Within DFT (PBEsol), substitutional Bi on the Ge site (Bi_Ge) in β-MoGe2 (I4/mmm) (sublattice concentration 1/18) is found to have a density of states within about 0.4 eV of the Fermi level of 0.299 states/eV per atom.
Within DFT (PBE), the hcp Pt (10-10) surface (t_film = 12.0 Å) is found to have a work function of 5.58 eV. Experimentally, Pt (fcc, Fm-3m) has a work function of 5.32 eV.
IrCuAl4 (I422) was studied in DFT (PBEsol), where its lowest optical phonon at the zone centre (negative if imaginary) equals 129.6 cm⁻¹.
Within PET-OMat-S (machine-learned potential), Ta2WPtSi4 (Pm) is found to have a volume of 15.1 Å³/atom.
Within DFT-LDA, a 2D form of 1T-HfS2 (P-3m1) (1L) is found to have an ionization potential of 6.50 eV.
Within rVV10, a sheet of GeTiO3 (R-3) (1 layer) is found to have an ionization potential of 5.86 eV.
Within DFT (PBEsol), In2NP (P3m1) is found to have a formation energy of 0.06 eV/atom.
the B3Al2As5 (100) surface (C2) (t_film = 12.4 Å) was studied in DFT (PBEsol), where its ionization potential equals 4.46 eV.
Within DFT (PBEsol), the t-LaNbO4 (001) surface (t_film = 5.7 Å) is found to have a mean distance to the nearest neighbour of 1.940 Å, a distance between the film's outermost nuclei of 4.588 Å and a shortest distance between two atoms of 1.823 Å.
Within DFT (PBE), Al2In4P2As3Sb (P1) is found to have a longitudinal speed of sound in a polycrystal of 4.481 km/s, a transverse speed of sound in a polycrystal of 2.498 km/s and an elastic Debye temperature of 275.1 K.
A neutral missing Al atom (v_Al) in GaAlPSb (R3m) (-2.25% biaxial epitaxial strain on (0001) (ordered-phase indexing), 28-atom simulation cell, elemental phases as reference) was studied in PET-MAD-S 1.6 (machine-learned potential), where its formation energy equals 1.33 eV.
AgReO4 scheelite was studied in BLYP, where its theoretical smallest direct gap equals 2.453 eV.
Within DFT (PBEsol), the Ga4P2AsSb (11-20) surface (R3m) (t_film = 4.0 Å) is found to have a surface energy of 0.52 J/m2.
A substitutional vanadium impurity in body-centered cubic W (sublattice concentration 1/32) was studied in revPBE (remark: doubtful: it includes the strain energy of another functional's geometry), where its substitution energy equals -0.45 eV.
Within r2SCAN meta-GGA, substitutional F on the N site (F_N) in Ti2NBr (P-6m2) (at a (0001) biaxial strain of -1% (ordered structure's axes), site fraction 1/9) is found to have a substitution energy of -0.17 eV.
YSc2Al2N5 (C2/m) was studied in SevenNet-0 (machine-learned potential) (remark: doubtful: the cell and its end members may not have kept one structure), where its energy of mixing from YSc4N5 and YAl4N5 in the I4/m structure equals 22.56 meV/atom.
A neutral missing S atom (v_S) (site 3 of 3) in Cd2SSe (P3m1) (supercell size: 36 atoms, reference: pure elements) was studied in PET-OMat-S (machine-learned potential), where its formation energy equals 2.71 eV.
Within DFT (PBEsol), the (100) surface of GaSb (I-4m2) (8.2 Å film) is found to have a work function of 4.57 eV. Experimentally, GaSb (F-43m) has a work function of 4 eV (single crystal, (100) face, p-type).
Within HSEsol, the (111) surface of diamond-cubic Ge (Fd-3m) (10.0 Å film, hydrogen-capped) is found to have an electron affinity of 3.94 eV.
The (010) surface of Ga6PAs5 (Cm) (12.1 Å film) was studied in PBE+D3(BJ) (remark: doubtful: it includes the strain energy of another functional's geometry), where its surface energy equals 0.82 J/m2.
In3AsSb2 (P3m1) was studied in DFT-LDA (remark: doubtful: it includes the strain energy of another functional's geometry), where its formation energy equals -0.12 eV/atom.
the Sc2O3 (0001) surface (R-3c) (t_film = 9.4 Å) was studied in r2SCAN meta-GGA, where its theoretical smallest direct gap equals 4.712 eV. In experiments on bulk Sc2O3 (cubic, Ia-3), the band gap is 6.0 eV.
the TaNb (010) surface (Cmmm) (t_film = 4.6 Å) was studied in optB88-vdW (remark: doubtful: it includes the strain energy of another functional's geometry), where its surface energy equals 2.41 J/m2.
Within DFT (PBEsol), the cubic ZnTe (110) surface (t_film = 6.5 Å) is found to have an ionization potential of 5.30 eV. In experiments on it, the ionisation energy is 5.76 eV ((110) face).